According to hybrid DFT (HSE06), BiNaTe4Zn2 in P-3m1, No. 164 has a computed bandgap of 1.76 eV. At the hybrid DFT (HSE06) level, lanthanum orthoantimonate (LaSbO4) in C2/c, No. 15 shows a computed bandgap of 4.27 eV. According to hybrid DFT (HSE06), antimony(III) oxide fluoride (SbOF) in P21/c, No. 14 has a computed bandgap of 4.28 eV. According to r2SCAN+rVV10, half-Heusler PdSbSc in F-43m, No. 216 has a computed bandgap of 0.33 eV. Experiment gives it a band gap of 0.23 eV. According to rev-vdW-DF2, HgI4Pb in C2/m, No. 12 has a computed bandgap of 0.96 eV. At the hybrid DFT (HSE06) level, Ag2BaCu2S3 in Cmcm, No. 63 shows a computed bandgap of 2.02 eV. At the hybrid DFT (HSE06) level, Br3OY in Cmc21, No. 36 shows a computed bandgap of 2.31 eV. According to r2SCAN+rVV10, In10MoS2 in P3m1, No. 156 has a computed bandgap of 0.00 eV. At the hybrid DFT (HSE06) level, antimony selenide bromide (SbSeBr) in P3m1, No. 156 shows a computed bandgap of 1.34 eV. Measurements on SbSeBr (SbSI type, Pnma) find a band gap of 1.84 eV. At the r2SCAN+rVV10 level, Ge3Li2N4O in Pca21, No. 29 shows a computed bandgap of 3.50 eV. According to hybrid DFT (HSE06), Au2I5Li3 in C2221, No. 20 has a computed bandgap of 3.27 eV. According to evGW0, sodium metaantimonite (NaSbO2) in C2/c, No. 15 has a computed bandgap of 3.28 eV. According to DFT (r2SCAN), AuKTe in Pmma, No. 51 has a computed bandgap of 1.06 eV. According to hybrid DFT (HSE06), AgCuI2 in F-43m, No. 216 has a computed bandgap of 2.47 eV. At the DFT (r2SCAN) level, B2Nb3S2 in P-6m2, No. 187 shows a computed bandgap of 0.00 eV. According to hybrid DFT (HSE06), AgH2F3 in Immm has a computed bandgap of 4.02 eV. At the r2SCAN+D4 level, mercury monobromide (HgBr) in I4/mmm, No. 139 shows a computed bandgap of 2.33 eV. According to hybrid DFT (HSE06), AgC5N6H3 in P21/c has a computed bandgap of 2.63 eV. At the hybrid DFT (HSE06) level, AgAlGeTe4 in I-4, No. 82 shows a computed bandgap of 1.12 eV. At the hybrid DFT (HSE06) level, CdCu2O4Si in C222, No. 21 shows a computed bandgap of 2.23 eV. At the hybrid DFT (HSE06) level, tetragonal TlInTe2 in I4/mcm shows a computed bandgap of 0.94 eV. Experiment gives TlInTe2 (I4/mcm) a band gap of 0.86 eV (indirect). At the hybrid DFT (HSE06) level, cubic distrontium silicide shows a computed bandgap of 0.77 eV. According to hybrid DFT (HSE06), O6TeThZn in Pna21, No. 33 has a computed bandgap of 4.36 eV. At the hybrid DFT (HSE06) level, BaO6TeTi in P312, No. 149 shows a computed bandgap of 4.24 eV. According to r2SCAN+rVV10, CaCu2Sb4Sr in P4mm, No. 99 has a computed bandgap of 0.00 eV. According to DD-r2SCANH with spin-orbit coupling, Li2BaGeO4 in I-42m has a computed bandgap of 7.28 eV. At the HSE06 with spin-orbit coupling level, AuNaTe in P21/m, No. 11 shows a computed bandgap of 2.04 eV. According to DD-r2SCANH with spin-orbit coupling, CsGaSe2-mC16 has a computed bandgap of 4.40 eV. At the hybrid DFT (HSE06) level, TiGe2TeF6 in Amm2 shows a computed bandgap of 1.49 eV. According to hybrid DFT (HSE06), InS3 in C2, No. 5 has a computed bandgap of 1.89 eV. According to r2SCANh, CsLiTeO3 in R3m has a computed bandgap of 3.87 eV. At the hybrid DFT (HSE06) level, Sr2AcN2Cl in P-3m1 shows a computed bandgap of 1.86 eV.